* ordered ZrS1.5Te0.5 (space group Pmn2_1), (010)-plane biaxial strain: -2%: SCAN (remark: doubtful) density of states N(E) averaged over approximately EF ± 0.4 eV 0.310 states/eV per atom
* MgHg3O4 (space group Pm): SevenNet-0+D3(BJ) (machine-learned potential) (remark: without LO-TO splitting) top zone-centre optical mode 501 1/cm
* ordered K0.5Li0.5NbO3 (space group C2), +2.4% biaxial strain in (001), no Poisson relaxation: DFT (PBEsol) computed VBM–CBM gap 3.26 eV
* Eu3ReB7 (space group Cmcm): PBE+U lattice parameter along the a axis 3.508 angstrom, lattice constant b 16.66 angstrom, lattice parameter c 9.692 angstrom
* hafnium(IV) telluride (space group P-3m1), (0001)-plane biaxial strain: +1%: PBE+rVV10L density of states N(E) averaged over approximately EF ± 0.2 eV 0.264 states/eV per atom, mean carrier speed at the Fermi energy 4.370 10⁵ m/s, total energy per atom referenced to zero strain 1.363 meV/atom, direction-averaged in-plane stress σip (positive for tension) 0.764 GPa
* PbHgS2 (space group R3m): DFT-LDA atomic volume 22.3 Å³/atom
* diindium sulfide (space group Pn-3m): WC density of states N(E) averaged over approximately EF ± 0.2 eV 1.151 states/eV per atom
* ThBi2 (space group P4/nmm): r2SCAN+SOC atomic volume 32.2 Å³/atom; vs expt.: volume = 31.27 Å³/atom (diffraction)
* MoReS4 (space group P-3m1), at 4 GPa: PBE+D3(BJ) lattice parameter along the a axis 3.099 angstrom, lattice parameter c 23.14 angstrom, mass per unit volume 7.081 g/cc, average distance from each atom to its closest neighbor 2.385 angstrom, shortest S–neighbor distance in the first coordination shell 2.377 angstrom, maximum first-shell S–neighbour separation r_max 2.406 angstrom
* ordered Sn0.5Ge1.5SiN4 (space group Pm), [001], [010] shear strain component = +4.5%: r2SCAN+rVV10 (remark: doubtful) harmonic mean of the directional hole effective masses 1.842 m_e
* MgZnO2 (space group P3m1), +2% biaxial strain in the (10-10) plane: GW (G₀W₀@PBE) computed minimum vertical band gap 3.221 eV; vs expt.: MgZnO2 (alloy, P63mc): band gap = 4.5 eV (film)
* Mo2SeTe3 (space group Imm2): rev-vdW-DF2 enthalpy of formation -0.35 eV per atom
* ordered W0.5Mo0.5PBr (space group P-6m2), pressure: 1 GPa: rev-vdW-DF2 lattice parameter along the a axis 3.211 angstrom, lattice parameter c 12.33 angstrom, mass per unit volume 7.565 g/cc, average distance from each atom to its closest neighbor 2.547 angstrom, shortest P–neighbor distance in the first coordination shell 2.454 angstrom, maximum first-shell P–neighbour separation r_max 2.454 angstrom
* Pb8S7Se (space group P2/m), -0.75% biaxial strain in the (001) plane: r2SCAN meta-GGA total energy per atom referenced to zero strain 0.822 meV/atom, direction-averaged in-plane stress σip (positive for tension) -0.622 GPa
* zirconium(III) bromide (space group P6_3/mcm), (11-20)-plane biaxial strain: +1.6%: PBE+D3(BJ) atomic volume 30.9 Å³/atom
* PbSnSSe (space group Pmm2): r2SCAN meta-GGA atomic volume 27.8 Å³/atom
* perovskite potassium trifluorozincate, +2% axial strain in the [001] direction: DFT (PBEsol) lowest zone-center optical phonon frequency (negative if imaginary) 114.7 1/cm, average high-frequency dielectric constant 2.401, zero-frequency electronic refractive index (directional average) 1.550, refractive index difference ne − no 0.002; vs expt.: unstrained KZnF3 (Pm-3m): electronic permittivity = 2.17 (single crystal, infrared reflectivity at room temperature), refractive index = 1.53 (at 589 nm)
* ordered Cd0.5Zn0.5SnO2 (space group Imm2), pressure: 3 GPa: DFT-LDA computed minimum vertical band gap 1.016 eV
* GeBi2Te4, two-dimensional (2D) nanosheet: HSE06 hybrid DFT computed VBM–CBM gap 0.60 eV
* NbVO5 (space group Cm): DFT-LDA harmonic mean of the directional hole effective masses 2.029 m_e
* Heusler LiAg2In (space group Fm-3m), uniaxially strained by +2% along [111], zero transverse strain: DFT-LDA density of states N(E) averaged over approximately EF ± 0.2 eV 0.283 states/eV per atom, mean carrier speed at the Fermi energy 12.20 10⁵ m/s
* D023 hafnium trialuminide, +1% axial strain in the [001] direction: DFT (PBEsol) atomic volume 16.9 Å³/atom
* TaWC2 (space group P4/mmm), (001)-plane biaxial strain: +1.5%: DFT (PBEsol) (remark: without LO-TO splitting) top zone-centre optical mode 636 1/cm
* ZrSSe (space group P3m1): PET-MAD-S 1.6+D3(BJ) (machine-learned potential) C44 8.66 GPa